First-principles data

K$_3$Mn$_2$As$_2$F$_{13}$ [C2/m, no. 12] was studied in r2SCAN+U, where its maximum local magnetic moment equals 4.20 μ_B, its μ_0M_s equals 0.00 T and its energy change from FM to the most stable non-FM ordering equals -23 meV per magnetic atom.
Within r²SCAN, Na$_2$Au$_8$Zn$_9$ [R$\bar{3}$m, no. 166] is found to have a cell volume per atom of 17.0 Å³ per atom.
Within r²SCAN, Ba$_2$CrOsO$_6$ [R3m, no. 160] is found to have a cell volume per atom of 13.3 Å³ per atom.
Within HSEsol, BiCuTeBr$_2$ [R3m, no. 160] is found to have a computed smallest direct band-gap energy E$_g$,dir of 1.59 eV, a computed band-gap energy (incl. SOC) of 0.66 eV, a crystallographic density D$_x$ of 6.17 g/cc and a decomposition energy (negative if stable) of 36 meV per atom.
Within GGA-PBE, Cu2SeS3 [R-3] is found to have a net magnetic moment μ of 0.00 μB per atom.
Within r²SCAN, KZn4P3 [R-3m] is found to have a computed smallest direct band-gap energy E$_g$,dir of 0.97 eV.
CoCr$_3$O$_6$ [R$\bar{3}$, no. 148] (transition: Néel) was studied in r2SCAN+U fit to orders, mean field, where its T_N^MF (total-energy mapping) equals 290 K.
Measurements on Rb3Bi (Fm-3m) find a density of 4.27 g/cm³ (cubic, X-ray density). cubic Rb3Bi [Fm-3m] was studied in r²SCAN, where its crystallographic density D$_x$ equals 4.24 g/cc, its decomposition energy (negative if stable) equals 13 meV per atom and its energy of cohesion equals 1.59 eV per atom.
Within r2SCAN+D4, NH$_4$SF$_3$ [P$\bar{1}$, no. 2] is found to have a crystallographic density D$_x$ of 2.08 g/cc and a decomposition energy (negative if stable) of 193 meV per atom.
Mo2TeBr5 [C2/m] was studied in r2SCAN+D4, where its maximum local magnetic moment equals 2.11 μ_B, its μ_0M_s equals 0.00 T and its energy change from FM to the most stable non-FM ordering equals -42 meV per magnetic atom.
Within r²SCAN, Sr$_3$LaN$_6$ [R3c, no. 161] is found to have a crystallographic density D$_x$ of 5.20 g/cc, a decomposition energy (negative if stable) of 144 meV per atom, an energy of cohesion of 4.49 eV per atom and a N(E$_F$) of 0.23 per eV per atom.
In the lab, NbFe2 (P63/mmc) shows a formation enthalpy of -61.4 kJ/mol (C14). C14 Laves phase NbFe$_2$ was studied in r²SCAN, where its formation energy equals -0.02 eV per atom.
LiMoO2 [R-3m] (element: Mo) was studied in PBEsol+U+V, where its mean U_LR equals 4.23 eV, its average metal–ligand intersite Hubbard V from linear response equals 0.81 eV and its d-state share of the valence band edge calculated with PBEsol+U+V equals 62 %.
Measurements on PrPt3B (P4mm) find a volume of 16.15 Å³/atom (diffraction). PrPt$_3$B [P4mm, no. 99] was studied in GGA-PBE, where its cell volume per atom equals 16.9 Å³ per atom.
In the lab, BaTiS3 (quasi-1D hexagonal, P63cm) shows a band gap of 0.35 eV (polarised infrared transmission). BaTiS$_3$ [P6$_3$mc, no. 186] was studied in HSE, where its computed smallest direct band-gap energy E$_g$,dir equals 0.62 eV.
Within GGA-PBE, Gd$_2$AuAl$_6$Si$_4$ [R$\bar{3}$m, no. 166] is found to have a formation energy of -0.40 eV per atom.